Experiment gives unstrained MgSe (rock salt, Fm-3m) a refractive index of 2.44 (at 589 nm). When rock-salt MgSe in Fm-3m (+3.6% uniaxial strain along [001], other dimensions held) is calculated with HSE06+BSE, the real part of the complex refractive index at 589 nm with excitonic effects is 2.820. When AsTaO4 in Pnc2 is calculated with HSE06+BSE, the real part of the complex refractive index at 589 nm with excitonic effects is 2.571. We ran HSE06+BSE on Mg4ZnO5 in I4/m and found that its real part of the complex refractive index at 589 nm with excitonic effects is 1.838. Experimentally, AlN (wurtzite, P63mc) has a refractive index of 2.2 (300 K). When aluminum nitride in F-43m, no. 216 is calculated with G0W0+BSE, the real part of the complex refractive index at 589 nm with excitonic effects is 2.197. We ran HSE06+BSE on magnesium germanium nitride in R-3m, no. 166 (biaxial ε_∥ = -1%, (10-10) plane) and found that its real part of the complex refractive index at 589 nm with excitonic effects is 2.479. When gallium hafnium oxide (Ga2Hf2O7) in C2/m, no. 12 is calculated with G0W0+BSE, the real part of the complex refractive index at 589 nm with excitonic effects is 2.135. When zincblende beryllium sulphide in F-43m, no. 216 (-1.5% biaxial strain in (111), no Poisson relaxation) is calculated with G0W0+BSE, the real part of the complex refractive index at 589 nm with excitonic effects is 2.428. Measurements on unstrained Al4CO4 (orthorhombic) find a refractive index of 1.985 (at 589 nm, least principal value). When Al4CO4 in Cmc21 (-0.5% biaxial strain in the (001) plane) is calculated with HSE06+BSE, the real part of the complex refractive index at 589 nm with excitonic effects is 1.903. When copper silver aluminum oxide (Cu2AgAl3O6) in C2/m, no. 12 is calculated with HSE06+BSE, the real part of the complex refractive index at 589 nm with excitonic effects is 2.462. We ran HSE06+BSE on CsRb2At3 in P-3m1, no. 164 (biaxial ε_∥ = +1%, (0001) plane) and found that its real part of the complex refractive index at 589 nm with excitonic effects is 2.053. When YHfSbO6 in P312, no. 149 is calculated with HSE06+BSE, the real part of the complex refractive index at 589 nm with excitonic effects is 2.074. When Li2BaHfO4 in I-42m is calculated with HSE06+BSE, the real part of the complex refractive index at 589 nm with excitonic effects is 1.980. We ran HSE06+BSE on ScAlN2 in Pmn21 and found that its real part of the complex refractive index at 589 nm with excitonic effects is 2.483. Experiment gives LaScO3 (Pnma) a refractive index of 2.15 (film, ellipsometry at 400 nm). We ran G0W0+BSE on orthorhombic lanthanum scandate (biaxial ε_∥ = +1.6%, (001) plane) and found that its real part of the complex refractive index at 589 nm with excitonic effects is 2.085. We ran G0W0+BSE on BaY2O4 in Cmcm (on the lattice of BaLa2O4) and found that its real part of the complex refractive index at 589 nm with excitonic effects is 2.053. When Na2CdZn3AlGaS8 in P1, no. 1 is calculated with HSE06+BSE, the real part of the complex refractive index at 589 nm with excitonic effects is 2.443.